{"compound": "hexagonal VNbK₂S₄", "space_group": "P6̄m2", "method": "r²SCAN", "bulk elastic modulus [GPa]": 76}
{"compound": "tetragonal Al₃AgBa", "space_group": "I4mm", "method": "GGA-PBEsol", "bulk elastic modulus [GPa]": 60}
{"compound": "tetragonal Zn₆AgHf", "space_group": "P4/mmm", "method": "PET-MAD-S 1.6 (machine-learned potential)", "bulk elastic modulus [GPa]": 96}
{"compound": "Mg3RuAu2", "space_group": "P4/mmm", "method": "PET-OMat-S (machine-learned potential)", "bulk elastic modulus [GPa]": 91}
{"compound": "tetragonal Pb₄CoRu₃La₂", "space_group": "P4̄m2", "method": "GGA-PBEsol", "bulk elastic modulus [GPa]": 95}
{"compound": "InAlPBi", "space_group": "P3m1", "method": "GGA-PBEsol", "bulk elastic modulus [GPa]": 48}
{"compound": "La2Rh2PdGe3", "space_group": "Amm2", "method": "PET-MAD-S 1.6 (machine-learned potential)", "bulk elastic modulus [GPa]": 100}
{"compound": "RuO2", "space_group": "P42/mnm", "method": "MACE-MPA-0 (machine-learned potential)", "bulk elastic modulus [GPa]": 227, "experimental value": "bulk modulus = 270 GPa"}
{"compound": "monoclinic TaZrAl₂N₄", "space_group": "P2/m", "method": "SevenNet-0 (machine-learned potential)", "bulk elastic modulus [GPa]": 301}
{"compound": "Hf3RhFe2Al3", "space_group": "P-62m", "method": "r²SCAN", "bulk elastic modulus [GPa]": 162}
{"compound": "orthorhombic Ni₄Co₃Fe", "space_group": "Immm", "method": "PET-OMat-S (machine-learned potential)", "bulk elastic modulus [GPa]": 180}
{"compound": "tetragonal MnCo₂Fe₉", "space_group": "P4/mmm", "method": "SevenNet-0 (machine-learned potential)", "bulk elastic modulus [GPa]": 240}
{"compound": "PbS", "space_group": "I4/mmm", "method": "LDA", "bulk elastic modulus [GPa]": 65, "experimental value": "PbS (galena, Fm-3m): bulk modulus = 59.3 GPa (single crystal, 298 K, from single-crystal elastic constants)"}
{"compound": "triclinic CuAg₂PO₄", "space_group": "P1", "method": "SevenNet-l3i5 (machine-learned potential)", "bulk elastic modulus [GPa]": 64}
{"compound": "tetragonal CdAt₂", "space_group": "I4̄2d", "method": "HSE", "bulk elastic modulus [GPa]": 5}
{"compound": "tetragonal AgCu₂Ga", "space_group": "P4/mmm", "system": "lattice parameters set to AuCu₂Ag values", "method": "HSE12s", "bulk elastic modulus [GPa]": 78}
{"compound": "rhombohedral Hg₂Zn₃Se₅", "space_group": "R3m", "method": "SevenNet-l3i5 (machine-learned potential)", "bulk elastic modulus [GPa]": 50}
{"compound": "Ca2PtO4", "space_group": "Cmmm", "method": "WC", "bulk elastic modulus [GPa]": 110}
{"compound": "cubic Cu₄CoTi", "space_group": "F4̄3m", "method": "MACE-MPA-0 (machine-learned potential)", "bulk elastic modulus [GPa]": 149}
{"compound": "orthorhombic O", "space_group": "Cmcm", "system": "initial space group P1̄", "method": "r²SCAN+D3(BJ)", "bulk elastic modulus [GPa]": 16, "experimental value": "O2 (solid): bulk modulus = 3.6 GPa (7 K)"}
{"compound": "rhombohedral LuKS₂", "space_group": "R3̄m", "method": "GGA-PBEsol", "bulk elastic modulus [GPa]": 49}
{"compound": "trigonal IrLi₂CuH₆", "space_group": "P3̄m1", "method": "SG4", "bulk elastic modulus [GPa]": 40}
{"compound": "tetragonal Ta₅ZrSi₄", "space_group": "P4/m", "method": "PET-OMat-S (machine-learned potential)", "bulk elastic modulus [GPa]": 192}
{"compound": "MgTiO3", "space_group": "Cmcm", "method": "SevenNet-0 (machine-learned potential)", "bulk elastic modulus [GPa]": 156, "experimental value": "MgTiO3 (R-3): bulk modulus = 161 GPa (single crystal, high-pressure single-crystal X-ray diffraction)"}
{"compound": "Ta8Nb3", "space_group": "C2/m", "method": "SevenNet-l3i5 (machine-learned potential)", "bulk elastic modulus [GPa]": 192}
{"compound": "tetragonal Ga₄CuIr₃La₂", "space_group": "P4̄m2", "method": "GGA-PBEsol", "bulk elastic modulus [GPa]": 132}
{"compound": "tetragonal PbHfSc", "space_group": "P4/nmm", "method": "PET-MAD-S 1.6 (machine-learned potential)", "bulk elastic modulus [GPa]": 73}
{"compound": "orthorhombic Cu₆Ni₅Mn", "space_group": "Immm", "method": "r²SCAN", "remark": "doubtful", "bulk elastic modulus [GPa]": 178}
{"compound": "double perovskite NbLa₂LiO₆", "method": "GGA-PBEsol", "bulk elastic modulus [GPa]": 103}
{"compound": "orthorhombic Al₂In₃Sb₂As₃", "space_group": "Imm2", "method": "PET-MAD-S 1.6+D3(BJ) (machine-learned potential)", "bulk elastic modulus [GPa]": 56}
{"compound": "NbCuNi", "space_group": "Pma2", "method": "GGA-PBEsol", "bulk elastic modulus [GPa]": 206}
{"compound": "Mg2Y3", "space_group": "P4/mmm", "method": "PET-MAD-S 1.6 (machine-learned potential)", "bulk elastic modulus [GPa]": 39}